Computed values

When Li3TaO4 (C2/c) is measured, the volume is 9.43 Å³/atom (293 K, diffraction). PET-OMat-S (machine-learned potential) gives Li3TaO4 in Pmn21 a cell volume per atom of 11.6 Å³ per atom.

DFT (PBE) gives CsPbCl2Br perovskite in P4/mmm, no. 123 an E_form of -1.51 eV/atom.

MS2 predicts that Li3Hg in Fm-3m (remark: without LO-TO splitting) has a highest phonon wavenumber at q = 0 (without LO–TO splitting) of 362 cm⁻¹.

PET-OMat-S (machine-learned potential) gives TaVMoSi6 in P2 (-1.2% biaxial strain in the (001) plane) a cell volume per atom of 13.5 Å³ per atom.

DFT (PBEsol) predicts that Cs2PtGe2 in P-3m1 has an elastic modulus C11 of 12.29 GPa, an elastic modulus C12 of 14.72 GPa, an elastic modulus C13 of 2.81 GPa, an elastic modulus C33 of 181.6 GPa and an elastic modulus C44 of -1.38 GPa.

DFT (PBEsol) predicts that Ag6TeSe5 in P3m1, no. 156 (under uniaxial strain of -0.75% in the [0001] direction) has an a-axis lattice constant of 4.306 Å, a cell length c of 18.54 Å, a crystal density of 6.524 g cm⁻³, an average nearest-neighbor distance of 2.534 Å, a shortest center-to-vertex distance in the Ag coordination polyhedron of 2.549 Å and a first-shell Ag bond distance (max.) of 2.702 Å.

r²SCAN+D3(BJ) gives Zr2Se3Te in P-3m1, no. 164 a cell volume per atom of 26.7 Å³ per atom.

DFT (PBEsol) predicts that BaGa2As2 in P2_1/c, no. 14 ((010) plane strained biaxially by -4.5%) has a hole effective mass (harmonic mean over directions) of 0.474 m₀ and an average in-plane normal stress (+ tensile, − compressive) of -4.775 GPa.

GFN1-xTB (tight binding) predicts that SnSi6C7 in R3m, no. 160 has a hole effective mass (harmonic mean over directions) of 1.690 m₀.

In the lab, PbSnO3 (phase not stated) shows a density of 8.1 g/cm³. DFT (PBE) gives lead metastannate in Amm2, no. 38 a crystal density of 8.655 g cm⁻³, an average nearest-neighbor distance of 2.124 Å, an a-axis lattice constant of 4.128 Å, a b-axis length of 5.864 Å, a cell length c of 5.927 Å and an average Sn-site bond length (6 nearest neighbors) of 2.089 Å.

SevenNet-l3i5 (machine-learned potential) gives CdZnGa4O8 in F-43m a cell volume per atom of 11.4 Å³ per atom.

r2SCAN meta-GGA predicts that HfW2VO8 in P2/m, no. 10 (using the HfW2NbO8 cell parameters) has a density of states within about 0.4 eV of the Fermi energy of 0.488 states/eV per atom.

DFT (PBEsol) predicts that Na2InPb in F-43m, no. 216 has a crystal density of 5.707 g cm⁻³, an average nearest-neighbor distance of 3.264 Å, an a-axis lattice constant of 7.538 Å and an average Pb-site bond length (8 nearest neighbors) of 3.264 Å.

DFT (PBEsol) gives HfSn2GeO8 in Pmmm (-0.8% biaxial strain in the (100) plane) an E(ε) − E(0) of 1.544 meV per atom and an average in-plane normal stress (+ tensile, − compressive) of -2.684 GPa.

DFT (PBEsol) predicts that Zr10CrSb5 in I422, no. 97 (under uniaxial strain of +2% in the [110] direction) has a cell volume per atom of 21.2 Å³ per atom.

DFT (PBE) predicts that MgGeTi2O6 in R3 has a cell volume per atom of 11.3 Å³ per atom.

r2SCAN meta-GGA gives AuIn4 in Ccce, no. 68 ((010) plane strained biaxially by +1%) (remark: doubtful) an E(ε) − E(0) of 1.051 meV per atom.

PET-OMAD-S (machine-learned potential) predicts that WMo3N4 in P6_3mc, no. 186 (under an applied pressure of 2.5 GPa) has a cell volume per atom of 9.8 Å³ per atom.

rev-vdW-DF2 predicts that thallium hexafluorosilicate in Fm-3m, no. 225 ((111) plane strained biaxially by -1%) has a cell volume per atom of 17.0 Å³ per atom.

PET-MAD-S 1.6 (machine-learned potential) predicts that HfTi3O8 in C2/m, no. 12 ((100) plane strained biaxially by -2%) has an E(ε) − E(0) of 8.581 meV per atom and an average in-plane normal stress (+ tensile, − compressive) of -6.304 GPa.

DFT (PBEsol) predicts that Mn2FeNi in P4/mmm, no. 123 ((100) plane strained biaxially by +0.5%) (remark: doubtful) has a cell length c of 3.515 Å, a crystal density of 9.050 g cm⁻³, an average nearest-neighbor distance of 2.420 Å, a shortest center-to-vertex distance in the Mn coordination polyhedron of 2.420 Å, a first-shell Mn bond distance (max.) of 2.459 Å and a strain perpendicular to the (100) plane of -0.503 %.

r²SCAN+D3(BJ) gives CuCdSnO3 in P4mm, no. 99 a crystal density of 7.293 g cm⁻³, an average nearest-neighbor distance of 2.091 Å, an a-axis lattice constant of 3.804 Å, a cell length c of 10.79 Å and an average Cu-site bond length (4 nearest neighbors) of 1.921 Å.

SevenNet-0 (machine-learned potential) gives Ag2H in P-3m1, no. 164 a cell volume per atom of 12.8 Å³ per atom.

As measured, unstrained AgCl (Fm-3m) has a highest zone-centre phonon of 105 cm⁻¹ (290 K, far-infrared reflection). r2SCAN meta-GGA gives rock-salt silver chloride in Fm-3m, no. 225 ((111) plane strained biaxially by +2.4%) (remark: without LO-TO splitting) a highest phonon wavenumber at q = 0 (without LO–TO splitting) of 121 cm⁻¹.

AM05 predicts that PZT 50/50 in P4mm, no. 99 ((001) plane strained biaxially by +1.6%) has a cell volume per atom of 13.6 Å³ per atom.

When unstrained HfO2 (phase not stated) is measured, the electronic permittivity is 4 (refractive index squared). DFT (PBE) gives rutile hafnia in P4_2/mnm, no. 136 (ε = +3.6% along [100], all other strain components zero) an average high-frequency dielectric constant of 4.684.

HSE06@PBE gives a 2D sheet of MoSeTe a calculated direct gap Eg,dir of 1.635 eV.

r²SCAN+rVV10 gives Sn3SiO8 in Pmmm, no. 47 a hole effective mass (harmonic mean over directions) of 1.885 m₀.

In experiments on MgF2 (P42/mnm), the band gap is 12.4 eV (reflectance). GW (G0W0@PBE) predicts that fluorite-type magnesium fluoride has a calculated Eg of 10.29 eV.

PET-OMAD-S (machine-learned potential) predicts that Ta2Nb2VMoN6 in P-6, no. 174 (ε = +3% along [0001], all other strain components zero) has an E(ε) − E(0) of 16.95 meV per atom and a tension-positive uniaxial stress of 16.26 GPa.

MACE-MPA-0+D3(BJ) (machine-learned potential) gives Al5GaN6 in P3m1 an elastic modulus C44 of 99.14 GPa, a Poisson's ratio (Voigt–Reuss–Hill average) of 0.251, an empirical Vickers hardness estimate of 16.39 GPa, a polycrystalline P-wave velocity of 9.308 km s⁻¹, an aggregate shear-wave velocity VS of 5.367 km s⁻¹ and a Debye characteristic temperature from elastic data of 807.6 K.

DFT-LDA predicts that ScGaN2 in P3m1, no. 156 has a cell volume per atom of 12.5 Å³ per atom.